Simulation summary

Crystal, Symmetry, Case, Theory, Remark, Result, expt.
BAl3P3Sb, P3m1, -, GGA-PBEsol, -, B0 79 GPa, -
YAgZrS4, Imma, -, GGA-PBEsol, -, wavenumber of the lowest-lying optical phonon at the Brillouin zone centre (negative if imaginary) 45.84 cm-1; average lattice thermal conductivity at 300 K 2.260 W/m-K; Tr(κL)/3 at 300 K with zero isotopic mass variance 2.265 W/m-K, -
ordered Rb0.25K0.5Na0.25Br, P2/m, (001) in-plane biaxial strain of -1.5%, DFT-LDA, -, calculated electronic band gap 3.8 eV, -
strontium calcium magnesium telluride SrCaMgTe3, C2/c, -, r2SCAN+SOC, doubtful, effective mass of electrons 0.38 mₑ, -
zirconium titanium niobium nitride Zr4TiNbN6, P3m1, -, HSE06 hybrid DFT, -, calculated electronic band gap 0.0 eV, -
Sr-Sn compound Sr2Sn, Fm-3m, -, PET-OMAD-S (machine-learned potential), -, polycrystalline shear modulus in the Voigt-Reuss-Hill approximation 10.13 GPa; Hill Young's modulus EH 27.05 GPa; single-crystal elastic constant C11 48.41 GPa; single-crystal elastic constant C12 16.82 GPa; single-crystal elastic constant C44 7.46 GPa; VRH Poisson's ratio 0.335, -
Mg6SeTe5, R3, (10-10) in-plane biaxial strain of +1%, GGA-PBEsol, -, wavenumber of the lowest-lying optical phonon at the Brillouin zone centre (negative if imaginary) 38.63 cm-1, -
K2GeAs2, Ibam, -, evGW0@r2SCAN, -, calculated electronic band gap 2.0 eV, -
VNi8, I4/mmm, -, MACE-MPA-0 (machine-learned potential), -, polycrystalline shear modulus in the Voigt-Reuss-Hill approximation 94.09 GPa; Hill Young's modulus EH 245.9 GPa; single-crystal elastic constant C11 360.7 GPa; single-crystal elastic constant C12 100.2 GPa; single-crystal elastic constant C13 176.8 GPa; single-crystal elastic constant C33 282.0 GPa, -
vanadium hydride VH, Cccm, lattice parameters set to TaH values, DFT-LDA, -, DOS within ~0.2 eV of EF 0.495 states/eV per atom; mean Fermi velocity ⟨vF⟩ 3.156 10⁵ m/s, -
Rh-Pt-Au-Zn compound Rh3Pt3Au2Zn4, I4/mmm, -, HISS, -, calculated electronic band gap 0.0 eV, -
beryllium oxide BeO, P42/mnm, uniaxial [100] strain of +1.5%, Tersoff (force field), -, strain energy per atom 2.068 meV per atom; uniaxial stress (tension positive) 5.442 GPa, -
Au2HgSiSe4, I-42m, -, r2SCAN+D3(BJ), -, volume per atom 25 Å³/atom, -
ordered Ti0.5Hf0.5C, R-3m, lattice parameters set to TiVC2 values, HSE06 hybrid DFT, -, wavenumber of the lowest-lying optical phonon at the Brillouin zone centre (negative if imaginary) 286.7 cm-1, -
Hf2SSe2Te, P3m1, -, r2SCAN+D3(BJ), without LO-TO splitting, highest optical phonon frequency at Γ 296 cm-1, -
strontium indium sulfide SrIn2S4, I422, -, r2SCAN meta-GGA, -, volume per atom 26 Å³/atom, SrIn2S4 (Fddd): volume 25.66 Å³/atom (diffraction)
MoPt3Al2, P4/mmm, -, GGA-PBEsol, without LO-TO splitting, highest optical phonon frequency at Γ 354 cm-1, -
RhPdO2, R-3m, -2% uniaxial strain along [11-20], GGA-PBEsol, -, volume per atom 12 Å³/atom, -
Li-Nb-Ir-Ga compound LiNbIrGa, F-43m, -, GGA-PBEsol, -, "single-crystal elastic constant C44 131.3 GPa; VRH Poisson's ratio 0.295; speed of sound (longitudinal, polycrystalline) 5.343 km/s; transverse acoustic velocity vT in polycrystalline form 2.881 km/s; elastic Debye temperature θD 396.0 K", -
CoInSi, P21/m, +2% biaxial strain in the (010) plane, DFT-LDA, -, DOS within ~0.2 eV of EF 0.543 states/eV per atom, -
calcium ruthenium phosphide CaRu2P2, I4/mmm, -, r2SCAN meta-GGA, -, ρ_calc 6.264 g/cm^3; mean nearest-neighbour distance 2.488 angstrom; cell parameter a 4.046 angstrom; c-axis lattice parameter 9.851 angstrom; average Ca-site bond length (16 nearest neighbors) 3.170 angstrom, "a = 4.046, c = 9.771 Å (X-ray diffraction)"
Ga5N3As2, R3m, -2% biaxial strain in the (10-10) plane, DFT-LDA, -, calculated electronic band gap 0.0 eV, -
anatase TiO2, -, uniaxial [110] strain of +1%, Buckingham (force field), -, volume per atom 11 Å³/atom, unstrained TiO2 (I41/amd): volume 11.36 Å³/atom (diffraction)
Pb4CGe3, P-4m2, -, HSEsol, -, DOS within ~0.2 eV of EF 0.201 states/eV per atom, -